Simulation summary

We ran HISS on SnSiGe5C (Cm) and found that its calculated band gap is 0.00 eV.

We ran HSE06 hybrid DFT on MnSr2O3 (Immm, no. 71) (uniaxial strain ∥ [010]: +1%, transverse dimensions constant) (remark: doubtful: the k-mesh, or the interpolation on it, may be too coarse) and found that its magnetization M is 0.61 μB per atom.

We ran HSE12s on RhTi3 (Fm-3m, no. 225) (remark: not the ground state) and found that its highest spin moment of any atom is 1.626 μB, its Hill-averaged Poisson ratio is 0.276, its longitudinal sound velocity v_l (polycrystalline) is 6.420 km/s, its shear sound speed (polycrystalline) is 3.573 km/s and its Debye temperature from elastic constants is 473.4 K.

We ran r2SCAN meta-GGA on AuCs3I2 (Immm, no. 71) and found that its average volume per atom is 55.6 A^3/atom.

When PtK2C2 (P-3m1, no. 164) is calculated with HSE06 hybrid DFT, the theoretical density is 4.078 g/cm3, the nearest-neighbor distance averaged over all atoms is 2.114 Å, the length of lattice vector a is 5.178 Å, the c-axis length is 5.213 Å and the ⟨d⟩ from the K site to its 9 NNs is 3.281 Å. In the lab, PtK2C2 (P-3m1) shows a = 5.123 Å (298 K, neutron powder diffraction).

We ran r2SCAN meta-GGA on NbTaK2O6 (Imm2, no. 44) (+1% isotropic strain within the (010) plane) and found that its energy difference ΔE with respect to the unstrained lattice is 1.914 meV atom⁻¹ and its average of the two in-plane principal stresses (tension taken as positive) is 2.265 GPa.

We ran DFT (PBEsol) on HfMn3CuZn (R3m) (remark: without LO-TO splitting) and found that its highest Γ-point phonon frequency is 353 1/cm.

When SnGa4Sb2Te (I-42m, no. 121) (pressure: 8 GPa) is calculated with Hartree-Fock, the calculated direct gap E_g,dir is 6.125 eV.

We ran HISS on Hg2Cd3SSe4 (R3m, no. 160) and found that its calculated band gap is 0.93 eV.

We ran SOGGA on Hg4Zn2Se5Te (P3m1, no. 156) (+3% isotropic strain within the (10-10) plane) and found that its min. optical phonon freq. at Γ (imag. as negative) is 17.09 1/cm.

We ran r²SCAN+D3(BJ) on PdSn2TeS4Se (P1, no. 1) (remark: doubtful) and found that its average electron effective mass is 0.74 m₀.

When Ca2SiTe4 (I-42m, no. 121) is calculated with LAK, the average volume per atom is 43.8 A^3/atom.

We ran r2SCAN meta-GGA on LaYCu2Ga6 (Amm2) and found that its DOS within ~0.2 eV of E_F is 0.271 states/eV per atom.

When BiTl2Ag3O6 (C2/m, no. 12) is calculated with HSE06 hybrid DFT, the d_min(Tl–first shell) is 2.281 Å and the longest Tl bond length in the first coordination shell is 2.289 Å.

We ran r2SCAN meta-GGA on ZnAg2GeSe4 (I-42m, no. 121) and found that its highest Γ-point phonon frequency of the simulation cell is 271.3 1/cm.

We ran N12 on BaMnGa2Ge (P4/mmm) and found that its B_0 is 85 GPa.